Y<sub>3</sub>NiLiCuAl<sub>3</sub> (space group P-62c) | r2SCAN | DOS within ~0.4 eV of E<sub>F</sub>: 0.719 states/eV per atom
anatase TiO2 (space group I41/amd), -1% biaxial strain in the (001) plane | rev-vdW-DF2 | calculated band gap: 2.23 eV; vs experiment: unstrained TiO2 (anatase, I41/amd): band gap = 3.2 eV
TiMoNiSi<sub>3</sub> (titanium molybdenum nickel silicide) (space group Amm2) | MACE-MPA-0 (machine-learned potential) | lowest zone-center optical phonon frequency (negative if imaginary): 113.1 cm^-1
MgVO<sub>3</sub> (magnesium vanadium oxide) (space group Cmcm), -2% isotropic strain within the (010) plane | r2SCAN | atomic volume: 13.5 Å^3/atom; vs experiment: unstrained MgVO3 (Cmmm): volume = 13.88 Å³/atom (diffraction)
chalcopyrite CuAlS<sub>2</sub> (space group I-42d), -0.5% isotropic strain within the (001) plane | r2SCAN | calculated lowest direct band-gap energy E<sub>dir</sub>: 2.340 eV; vs experiment: unstrained CuAlS2 (chalcopyrite, I-42d): band gap = 3.5 eV (298 K)
Pb2Hg2SSe3 (space group R3m) | r2SCAN | conduction-band effective mass: 0.12 m_e
Hg7Cu (space group Cmmm) | PBEsol (remark: without LO-TO splitting) | highest optical phonon frequency at Γ: 137 cm^-1
Cu-Ni-Sn compound Cu<sub>2</sub>NiSn (space group P4/mmm), -3% [110] uniaxial strain | WC | DOS within ~0.2 eV of E<sub>F</sub>: 0.420 states/eV per atom | mean magnitude of the group velocity on the Fermi surface: 7.321 10⁵ m/s | uniaxial normal stress (compression negative): -6.530 GPa
ZrV<sub>2</sub>N (zirconium vanadium nitride) (space group P4/nmm) | PBEsol | DOS within ~0.2 eV of E<sub>F</sub>: 0.795 states/eV per atom | G<sub>VRH</sub>: 73.14 GPa | E<sub>VRH</sub>: 197.6 GPa | C<sub>11</sub>: 360.9 GPa | C<sub>12</sub>: 194.6 GPa | C<sub>13</sub>: 127.5 GPa
Nb<sub>8</sub>Co<sub>4</sub>SnSb<sub>3</sub> (niobium cobalt tin antimonide) (space group Cm) | LDA | calculated band gap: 0.00 eV
Ag2As2S7 (space group C2/m) | TPSS | DOS within ~0.4 eV of E<sub>F</sub>: 0.599 states/eV per atom
C<sub>7</sub>H<sub>7</sub>Cl<sub>2</sub>CuN<sub>7</sub> (space group P-1) | mTASK | calculated band gap: 1.08 eV
Lu5CuSe6S2 (space group R3m) | B3PW91 | calculated lowest direct band-gap energy E<sub>dir</sub>: 2.557 eV
RbKSnCl<sub>6</sub> (rubidium potassium tin chloride) (space group I-4) | PBEsol | G<sub>VRH</sub>: 4.51 GPa | E<sub>VRH</sub>: 12.01 GPa | C<sub>11</sub>: 21.12 GPa | C<sub>12</sub>: 5.73 GPa | C<sub>13</sub>: 9.14 GPa
Fe-Ni-Pd compound FeNi<sub>9</sub>Pd<sub>2</sub> (space group P4/mmm) | PET-OMat-S (machine-learned potential) | lowest zone-center optical phonon frequency (negative if imaginary): 97.82 cm^-1
C6FI2N3O6 (space group C2), +1% uniaxial strain along [001] | r2SCAN+D3(BJ) | atomic volume: 16.3 Å^3/atom
YHfSb (yttrium hafnium antimonide) (space group P4/nmm) | PBEsol+SOC | DOS within ~0.2 eV of E<sub>F</sub>: 0.845 states/eV per atom
Mg2CdZnS4 (space group P3m1), +1.2% biaxial strain in the (0001) plane | LDA | conduction-band effective mass: 0.19 m_e
Al<sub>4</sub>InGaP<sub>4</sub>As<sub>2</sub> (space group Cm), +1.5% [001] uniaxial strain | MACE-MPA-0 (machine-learned potential) | atomic volume: 22.6 Å^3/atom
Br3 Na1 Sn1 (space group #1), Cm ordering, 14% unlike pairs | B1WC | calculated band gap: 3.59 eV
Sr<sub>2</sub>Mn<sub>4</sub>Si<sub>3</sub>Ge (space group Amm2), at 6 GPa | HSE06 | DOS within ~0.2 eV of E<sub>F</sub>: 0.398 states/eV per atom | degree of spin polarisation around E<sub>F</sub>: 2.72 % | maximum site-projected spin moment: 3.509 Bohr magnetons
A15 V<sub>3</sub>Si, -0.75% [111] uniaxial strain | PET-OMAD-S (machine-learned potential) | ΔE vs. the undeformed cell: 0.459 meV per atom | uniaxial normal stress (compression negative): -1.576 GPa
CuAgB<sub>2</sub>Se<sub>4</sub> (space group I-4) | r2SCAN | calculated band gap: 1.99 eV
TaNb4Ru5 (space group P2/m), +1.6% uniaxial strain along [001] | PBEsol | calculated band gap: 0.00 eV
Mn-Co-Fe-Ni compound Mn<sub>3</sub>CoFe<sub>6</sub>Ni<sub>6</sub> (space group I4mm), +1.5% [001] uniaxial strain | HSE06 | calculated band gap: 0.00 eV
VMoB<sub>3</sub> (vanadium molybdenum boride) (space group Cmcm) | r2SCAN | atomic volume: 8.8 Å^3/atom
Ga<sub>2</sub>In<sub>3</sub>N<sub>5</sub> (gallium indium nitride) (space group C2/m) | PBEsol | directional harmonic mean hole mass ⟨1/m<sub>h</sub>*⟩⁻¹: 0.563 m_e
Co<sub>3</sub>GeO<sub>4</sub> (space group I-42m) | SevenNet-0 (machine-learned potential) | atomic volume: 12.3 Å^3/atom
YPd<sub>5</sub>Se (yttrium palladium selenide) (space group P4/mmm) | PBEsol | E<sub>form</sub>: -0.60 eV atom⁻¹
AlVNb<sub>2</sub>O<sub>8</sub> (aluminum vanadium niobium oxide) (space group Cm), in the ferromagnetic phase | PBEsol | E<sub>form</sub>: -2.77 eV atom⁻¹
C14H10B2Cl4O4 (space group P-1) | HSE06+D3(BJ) (remark: doubtful) | directional harmonic mean hole mass ⟨1/m<sub>h</sub>*⟩⁻¹: 3.756 m_e
HfZrVS6 (space group P312) | r2SCAN+D3(BJ) | net magnetization: 0.11 μB/atom